Computed values

| compound | symmetry | system | observed | method | remark | result |
|---|---|---|---|---|---|---|
| NaLuO2 | I41/amd | - | - | GGA-PBE | - | a-axis length 4.514 angstrom; crystallographic density D<sub>x</sub> 7.511 g/cm³; mean distance to the closest neighbouring atom 2.224 angstrom; minimum atomic pair distance r<sub>min</sub> 2.207 angstrom |
| SiGe | P-6m2 | Sb replacing Ge, 1-in-18 doping, with +0.8% equibiaxial strain parallel to (0001) | - | SevenNet-l3i5 (machine-learned potential) | - | energy of substitution 0.55 eV |
| perovskite ScLaO<sub>3</sub>(100) | - | 11.5-Å-thick slab | - | GGA-PBEsol | - | mean distance to the closest neighbouring atom 2.114 angstrom; height difference between the highest and lowest nuclei in the film 10.38 angstrom; minimum atomic pair distance r<sub>min</sub> 1.985 angstrom |
| CuCa<sub>2</sub>O<sub>2</sub>Cl<sub>2</sub>(100) | I4/mmm | 7.7-Å-thick slab | - | GGA-PBEsol | - | E<sub>surf</sub> 0.77 J m-2 |
| SnGeS<sub>2</sub>Se<sub>2</sub> | C2 | - | - | GGA-PBEsol | - | ε(0) 11.0 |
| tungsten sulfide WS<sub>2</sub> | - | two-dimensional structure | - | r²SCAN | - | E<sub>vac</sub> − E<sub>VBM</sub> 5.88 eV |
| intermetallic Au<sub>5</sub>Ag | - | (110) surface slab, ~8 Å slab cut parallel to the {210} planes of the cubic parent structure | - | LDA | - | calculated band gap 0.00 eV |
| Sb<sub>4</sub>Se<sub>3</sub>S<sub>3</sub> | P2/m | - | - | LDA | - | V/N 24.2 Å³/atom |
| ilmenite SnZnO<sub>3</sub>(0001) | - | 19.1-Å-thick slab | - | PBE+D3(BJ) | doubtful: it includes the strain energy of another functional's geometry | E<sub>surf</sub> 0.69 J m-2 |
| MoWGeSi<sub>3</sub> | Cm | Ga replacing Ge, 16.7% Ga doping | - | GGA-PBEsol | - | near-Fermi-level density of states (DOS, window half-width ≈ 0.4 eV) 0.195 states/eV per atom |
| Ti<sub>3</sub>CN<sub>2</sub>(001) | I4/mmm | 12.7-Å-thick slab | - | r²SCAN | - | E<sub>surf</sub> 1.30 J m-2 |
| tungsten molybdenum sulfide WMoS<sub>4</sub> | Pmma | neutral Cu interstitial, simulation box of 24 atoms | - | r2SCAN+D3(BJ) | - | maximum displacement of a host atom from its unrelaxed position 0.147 angstrom |
| In4NP2As | R3m | - | - | PET-OMat-S+D3(BJ) (machine-learned potential) | - | Voigt–Reuss–Hill shear modulus 28.23 GPa; VRH-averaged elastic modulus E 74.23 GPa; C<sub>11</sub> 106.4 GPa; C<sub>12</sub> 44.45 GPa; C<sub>13</sub> 41.45 GPa; C<sub>33</sub> 135.9 GPa |
| Y3AlN4 | R-3m | C substituting for N (next to 6 Y), 1 in 16 | - | GGA-PBE | doubtful: the moment doesn't fit the electron count, so bands are partly filled on this k-mesh | total spin magnetic moment of the cell 0.717 μB; highest spin magnetic moment among all atomic sites 0.294 μB |
| GeO2 | P43212 | (001) surface, 7.3 Å film | bulk GeO2 (rutile, P42/mnm): band gap 4.68 eV (10 K, optical absorption) | GGA-PBE | - | calculated E<sub>g</sub> (direct) 1.974 eV |
| cubic Ag2O | Pn-3m | - | band gap 1.2 eV | HSE | - | calculated E<sub>g</sub> (direct) 1.226 eV |